Computed values

Within PBE, SnSiO4 in Cmmm (+3% biaxial strain in the (001) plane) is found to have an average electronic part of the relative permittivity of 4.202 and a directionally averaged long-wavelength refractive index of 2.050.

Within PBEsol, GaAl2P3 in P3m1 is found to have an average electronic part of the relative permittivity of 8.995.

GaAl2PAs2 in P3m1 (+1% uniaxial strain along [0001]) was studied in PBEsol (remark: doubtful), where its average electronic part of the relative permittivity equals 10.34 and its directionally averaged long-wavelength refractive index equals 3.216.

Within PBE, Al$_{3}$AsSb$_{2}$ in Imm2, no. 44 (-3% biaxial strain in the (001) plane) (remark: doubtful) is found to have an average electronic part of the relative permittivity of 11.34.

Ba2PCl in R-3m (+1.5% uniaxial strain along [1-100]) was studied in LDA (remark: doubtful), where its average electronic part of the relative permittivity equals 6.497 and its directionally averaged long-wavelength refractive index equals 2.549.

Mo$_{4}$S$_{5}$Se$_{3}$ in P3m1, no. 156 (+1% biaxial strain in the (0001) plane) was studied in PBE+D3(BJ) (remark: doubtful), where its average electronic part of the relative permittivity equals 13.67 and its directionally averaged long-wavelength refractive index equals 3.697.

AlAsGaP in P3m1, no. 156 (-1% biaxial strain in the (0001) plane) was studied in PBEsol (remark: doubtful), where its average electronic part of the relative permittivity equals 10.35 and its directionally averaged long-wavelength refractive index equals 3.217.

rock salt FNa in Fm$\bar{3}$m, no. 225 was studied in PBE, where its average electronic part of the relative permittivity equals 1.852, its directionally averaged long-wavelength refractive index equals 1.361 and its optical anisotropy Δn (n$_{e}$ − n$_{o}$) equals 0.000. As measured, it has an electronic permittivity of 1.74 and a refractive index of 1.32.

zinc blende NSc in F$\bar{4}$3m, no. 216 was studied in LDA, where its average electronic part of the relative permittivity equals 6.752. When NSc (Fm-3m) is measured, the electronic permittivity is 8.3 (film, spectroscopic ellipsometry).

Within PBEsol, GeSnO4 in P-421m (remark: doubtful) is found to have an average electronic part of the relative permittivity of 4.618 and a directionally averaged long-wavelength refractive index of 2.149.

Within PBEsol, ZrSi7C8 in P3m1 (remark: doubtful) is found to have an average electronic part of the relative permittivity of 9.452 and a directionally averaged long-wavelength refractive index of 3.074.

Within PBEsol, O$_{2}$Sn in P4$_{2}$/nmc, no. 137 (remark: doubtful) is found to have an average electronic part of the relative permittivity of 5.645 and a directionally averaged long-wavelength refractive index of 2.376. Measurements on O2Sn (P42/mnm) find an electronic permittivity of 4.05 (average over crystal directions). Measurements on O2Sn (rutile, P42/mnm) find a refractive index of 2.006.